Calculated properties

| compound | symmetry | case | functional | remark | result | expt. |
|---|---|---|---|---|---|---|
| Pb4SSe2Te | Imma | Imma ordering, 62% unlike pairs | DFT-HSE06 | - | calculated bandgap energy 0.6 eV | - |
| selenium | C222_1 | -2% strain applied along the [010] axis | QSGW | - | calculated smallest direct gap 2.364 eV | unstrained Se (P3221): smallest direct gap = 1.95 eV (at an unstated temperature) |
| C6H14N2Te10 | P-1 | -0.8% uniaxial strain along [100] | HSE06+D3(BJ) | - | calculated bandgap energy 1.3 eV | - |
| Zn5Hg2S7 | I-4m2 | -1% biaxial strain parallel to (001) | DD-PBE0 | - | calculated bandgap energy 1.8 eV | - |
| niobium monosulfide | I4_1md | - | PET-MAD-S 1.6 (machine-learned potential) | - | atomic volume 16 Å3/atom | NbS (P-6m2): volume = 15.55 Å³/atom (diffraction) |
| Zr2MnZn | P4/mmm | at 2.5 GPa | r2SCAN+rVV10 | - | atomic volume 17 Å3/atom | - |
| Cd2Sn2SeTe3 | R-3m | - | DFT-r2SCAN | - | mass density 6.665 g/cc; mean nearest-neighbour distance 3.040 angstrom; lattice parameter a 4.338 angstrom; cell length c 42.38 angstrom; mean distance d_avg of the 6 nearest atoms from the Cd site 2.991 angstrom | - |
| In2Pt3CuCe4 | Amm2 | - | PET-OMat-S (machine-learned potential) | - | ΔEf -0.8 eV/atom | - |
| Al3Ga4As7 | P1 | - | SevenNet-0+D3(BJ) (machine-learned potential) | - | ΔEf -0.4 eV/atom | - |
| Zr2Se3 | R-3 | - | rVV10 | - | calculated bandgap energy 0.0 eV | - |
| Ba4NiAsO8 | Cmmm | on the lattice of Ba4NiSbO8 | PBEsol+DMFT | - | calculated bandgap energy 0.5 eV | - |
| wurtzite-derived Mg2PN3 | - | uniaxially strained by +1.5% along [001], zero transverse strain | DFT-PBEsol | - | median energy of optical transitions 8.670 eV; ΔE vs. the undeformed cell 1.369 meV per atom; axial stress under uniaxial loading (tensile positive) 2.946 GPa | - |
| WAs | Pnma | - | DFT-PBEsol | - | atomic volume 16 Å3/atom | - |
| MgIn4Sb4S | R3m | - | DFT-r2SCAN | doubtful: the gap is so narrow that the bands may be inverted | directional harmonic mean hole mass ⟨1/mh*⟩⁻¹ 0.072 m₀ | - |
| PbCo2Mg | P4/mmm | - | PBEsol+SOC | - | DOS near EF (about ±0.2 eV) 0.626 states/eV per atom | - |
| La2RbCsO4 | P-6m2 | -3% strain applied along the [1-100] axis | DFT-HSE06 | - | lattice parameter a 3.667 angstrom; cell length c 13.52 angstrom; mass density 5.786 g/cc; mean nearest-neighbour distance 2.572 angstrom; shortest O–X distance (X in the first shell) 2.422 angstrom; maximum first-shell bond length around oxygen 2.467 angstrom | - |